Computed values

| crystal | symmetry | case | method | remark | result | experimental value |
|---|---|---|---|---|---|---|
| Mg2HfTi2CN4 | R3m | - | DFT-LDA | - | heat of formation -1.49 eV atom⁻¹ | - |
| Rh2Sb2SnZr | P-4m2, #115 | - | r2SCAN+rVV10 | - | bulk modulus B 134 GPa | - |
| BrO2V | P2_1/m, #11 | - | HSE06 hybrid DFT | - | computed electronic band gap 2.55 eV | - |
| V5O9 | P-1 | - | r2SCAN meta-GGA | - | volume per atom 10.7 Å^3/atom | volume = 10.09 Å³/atom (diffraction) |
| CoAl3 | P63/mmc | - | r2SCAN meta-GGA | - | heat of formation -0.37 eV atom⁻¹ | CoAl3 (phase not stated): formation enthalpy = -36.4 kcal/mol (298 K) |
| NaSnP | R3m | - | diffusion Monte Carlo on cohesion (with LDA's fixed nodes) | - | DMC atomization energy per atom 2.95 eV atom⁻¹ | - |
| CsRbSiTe3 | C2/m, #12 | - | r2SCAN+rVV10 | - | computed electronic band gap 1.24 eV | - |
| W(N3)6 | P-3 | (01-12) surface | r2SCAN+rVV10 | perhaps lowered by a distortion | γ_surf 0.13 J/m2 | - |
| Ga5Hf15Sn4 | Cmcm, #63 | - | r2SCAN meta-GGA | - | density 11.80 g/cc; decomposition energy ΔE_d (compound minus competing phases) 8 meV per atom; cohesion energy 5.60 eV atom⁻¹; DOS at E_F 0.38 per eV per atom | - |
| BaBi2O6 | P-31m, #162 | - | r2SCAN for the defects, against the other code's G0W0 band edges | - | Fermi-level limit for hole doping measured upward from the one-shot GW valence band top 1.54 eV; E_CBM(G0W0) − E_F at the n-type doping limit -1.14 eV | - |
| TcSi24O47 | P1 | - | r2SCAN meta-GGA | - | heat of formation -2.88 eV atom⁻¹ | - |
| FGeN | P-3m1, #164 | - | DD-RSH-CAM with spin-orbit coupling | - | computed electronic band gap 3.10 eV | - |
| Nb6NiO24Sc5 | P2/c, #13 | - | r2SCAN meta-GGA | - | density 4.92 g/cc; decomposition energy ΔE_d (compound minus competing phases) 28 meV per atom; cohesion energy 6.78 eV atom⁻¹ | - |
| Cd7GdHg7LiSe8Te8 | P1, #1 | - | r2SCAN+rVV10 | the magnetic order is undecided | magnetic moment 0.22 μB per atom | - |
| LaO4Sr3 | Pm-3m, #221 | - | r2SCAN+rVV10 | - | volume per atom 16.8 Å^3/atom | - |
| Hf6N12Sc5 | C2/m, #12 | - | r2SCAN meta-GGA | - | density 8.92 g/cc; decomposition energy ΔE_d (compound minus competing phases) 45 meV per atom; cohesion energy 7.06 eV atom⁻¹; DOS at E_F 0.15 per eV per atom | - |
| CN4Si2 | Aea2, #41 | - | HSEsol | - | computed direct gap E_g^dir 5.78 eV; density 2.25 g/cc; decomposition energy ΔE_d (compound minus competing phases) 102 meV per atom | - |
| Au2O4Pb | I4_1/a, #88 | - | r2SCAN meta-GGA | - | donor level depth E_C − E_D (hydrogenic model) 62.2 meV; donor Bohr radius 6.6 Å; static dielectric constant for point-charge screening 18.6 | - |
| AgLaOTe | P4/nmm, #129 | - | r2SCAN+rVV10 | - | modulus of rigidity (G) 35 GPa; elastic modulus (E) 90 GPa | - |
| BiMg3Al5Te9 | P1 | - | HSE06 hybrid DFT | - | computed direct gap E_g^dir 2.53 eV; computed fundamental gap including spin–orbit effects 2.23 eV | - |
| Ta9Zn2 | P-1, #2 | (001) surface plane | r2SCAN meta-GGA | on (001), nearest to Zn | activation barrier E_a for dissociative adsorption of H2O(g) calculated with the r2SCAN functional 0.38 eV; dissociation barrier of adsorbed H2O (r2SCAN) 0.80 eV; r2SCAN transition-state energy for H2O dissociation 0.38 eV | - |
| NiPt5 | I4/mmm, #139 | - | r2SCAN meta-GGA | - | computed electronic band gap 0.00 eV | - |
| gold | P4_132, #213 | - | r2SCAN+rVV10 | - | bulk modulus B 151 GPa | Au (fcc, Fm-3m): bulk modulus = 167 GPa (commercial purity) |
| GaRu3Sc4 | Im-3m, #229 | - | r2SCAN meta-GGA | - | heat of formation -0.62 eV atom⁻¹ | - |
| GdNaOs3Si3 | P4/nmm, #129 | - | r2SCAN meta-GGA | the magnetic order is undecided | magnetic moment 0.00 μB per atom | - |
| GeW | P2_13, #198 | (210) surface plane | r2SCAN meta-GGA | - | γ_surf 1.93 J/m2 | - |
| tetragonal lead(II) oxide | - | - | vdW-DF-cx | - | computed electronic band gap 1.19 eV | band gap = 1.9 eV (tetragonal alpha-PbO, optical measurement) |
| Bi2ZnB2O7 | P-421m | - | HSE06+D3 | - | computed direct gap E_g^dir 3.68 eV; computed fundamental gap including spin–orbit effects 3.30 eV; density 7.60 g/cc; decomposition energy ΔE_d (compound minus competing phases) -6 meV per atom | Bi2ZnB2O7 (orthorhombic, Pba2): density = 7.036 g/cm³ (single crystal); Bi2ZnB2O7 (phase not stated): band gap = 3.03 eV |
| ScAu2Ga | Cmcm | - | r2SCAN meta-GGA | - | heat of formation -0.66 eV atom⁻¹ | - |
| ZrNbFe3Rh | P-6m2 | - | r2SCAN meta-GGA | - | largest atom-resolved magnetic moment 2.70 μB; saturation magnetic polarisation J_s 0.02 T; absolute value of the spin polarization at E_F 5 %; min(E_non-FM) − E_FM -52.7 meV per magnetic atom | - |
| Ag3O4ReTe | P2_12_12_1, #19 | - | r2SCAN meta-GGA | - | magnetic moment 0.00 μB per atom | - |
| BaClH2LaO | P4/nmm, #129 | - | HSE06 hybrid DFT | - | computed electronic band gap 4.18 eV | - |